Computed values

In the lab, unstrained Cs2PtCl6 (Fm-3m) shows an optical gap of 2.16 eV (powder). Within DFT (PBEsol), vacancy-ordered double perovskite Cs2PtCl6 (+1% uniaxial strain along [111]) is found to have a calculated smallest direct gap of 1.966 eV.
sanmartinite (ZnWO4) (+1.5% uniaxial strain along [100], other dimensions held) was studied in WC, where its calculated smallest direct gap equals 2.883 eV.
As measured, LiI (P63mc) has an optical gap of 6.12 eV (film, exciton spectrum). Within GW (G₀W₀@PBE), wurtzite LiI is found to have a calculated smallest direct gap of 6.247 eV.
ordered CdSe0.625Te0.375 (space group No. 156) (-2% biaxial strain in the (0001) plane) was studied in r2SCAN meta-GGA, where its calculated smallest direct gap equals 0.438 eV.
GeSi3O8 (space group C2/m) (+1% biaxial strain in the (001) plane) was studied in PBE0, where its calculated smallest direct gap equals 6.531 eV.
As measured, unstrained InGaO3 (β-Ga2O3 type, C2/m) has a band gap of 3.3 eV (approximate). monoclinic InGaO3 (space group No. 12) (+1.5% biaxial strain in the (010) plane) was studied in HSE06@PBE, where its calculated smallest direct gap equals 3.329 eV.
In experiments on unstrained Ba2YInSe5 (Cmc21), the band gap is 2.31 eV (powder, diffuse reflectance). Within PBE0@PBE, Ba2YInSe5 (space group No. 36) (+1.5% biaxial strain in the (001) plane) is found to have a calculated smallest direct gap of 2.621 eV.
Within r2SCAN meta-GGA, ScGaO3 (space group No. 155) (on the lattice of InGaO3) is found to have a calculated smallest direct gap of 4.026 eV.